DFT results

formula & symmetry & case & functional & remark & calculated E$_{gap}$ [eV] & experimental value \\
\hline
scandium zirconium tin carbide ScZrSnC & P6$_3$mc & - & EV93 & - & 0.0 & - \\
Cr-Al compound CrAl$_3$ & - & film, in (0001) orientation,, thickness ~9 Å, Zn replacing the outermost Al atoms & HSE06 & - & 0.0 & - \\
SrMg2PtGe & I4mm & (100) surface, 4.4 Å film & HSE06 & - & 0.0 & - \\
Pb$_2$SSe & I4$_1$/amd & - & LDA & - & 0.3 & PbS0.5Se0.5 (alloy, Fm-3m): band gap = 0.33 eV (300 K) \\
Ti-Ru-Rh compound Ti$_2$RuRh & Fm$\bar{3}$m & (110) face, 10.8 Å thin film & PBEsol & - & 0.0 & - \\
Mg-Ru-Ga compound MgRuGa & I4mm & (110) face, 6.7 Å thin film & HSEsol+SOC & - & 0.0 & - \\
PtPdTe2Se2 & Pc & (010) surface, 13.0 Å film & HISS+SOC & - & 0.0 & - \\
Zr-Co-Pt compound Zr$_4$CoPt & P4/mcc & - & HSE03 & - & 0.0 & - \\
(001)-oriented W$_2$GeSi$_3$ surface & P2$_1$/m & 7.9 Å thin film & HSE06 & - & 0.0 & - \\
cesium rubidium manganese oxide Cs$_2$RbMnO$_4$ & Imm2 & (100) face, 9.4 Å thin film & HSE06 & - & 2.7 & - \\
(010)-oriented Al$_3$In$_2$P$_4$Sb surface & Cm & 6.1 Å thin film & HISS & - & 1.3 & - \\
W-Mn-Ga compound WMn$_2$Ga & P4/mmm & (110) face, 8.4 Å thin film & PBEsol+DMFT & - & 0.0 & - \\
(11$\bar{2}$0)-oriented AmRbO$_2$F$_2$ surface & R$\bar{3}$m & 8.5 Å thin film & HSE06 & doubtful & 2.9 & - \\
scandium gallium aluminum nitride Sc$_2$Ga$_3$AlN$_6$ & C2/m & (100) face, 4.5 Å thin film & HSE06 & - & 0.9 & - \\
barium strontium sulfide Ba$_7$SrS$_8$ & P$\bar{6}$m2 & - & HSE06 & - & 2.9 & - \\
Mn2NiAl3 & P4/mmm & (101) surface, 8.0 Å film & HSE06 & - & 0.0 & - \\
calcium ruthenium hydride Ca$_2$RuH$_6$ & Fm$\bar{3}$m & - & PBEsol & - & 2.4 & - \\
barium iridium oxide Ba$_2$Ir$_3$O$_8$ & C2/m & (110) face, 5.6 Å thin film & SG4 & - & 0.0 & - \\
Sr-Ca-Au-Al compound SrCaAuAl & Amm2 & (110) face, 9.4 Å thin film & HSE06 & - & 0.0 & - \\
Mn-Ga compound Mn$_3$Ga & - & film, in (10$\bar{1}$0) orientation,, thickness ~9 Å, Al replacing the outermost Ga atoms & PBEsol & doubtful & 0.0 & - \\
(001)-oriented tantalum surface & Im$\bar{3}$m & 14.8 Å thin film & HSEsol & - & 0.0 & bulk Ta (Im-3m): band gap = 0 eV (a metal, no gap) \\
barium gold phosphide Ba$_2$AuP & I4/mmm & - & SOGGA11 & - & 0.7 & - \\
hafnium zirconium carbide HfZr$_2$C$_3$ & - & film, in (10$\bar{1}$0) orientation,, ~11 Å slab cut parallel to {211} of the cubic parent structure, with Si occupying the outermost C sites & PBEsol & - & 0.0 & - \\
(100)-oriented Ag$_2$GeS$_2$Se surface & Cmc2$_1$ & 17.7 Å thin film & PBEsol & - & 0.8 & - \\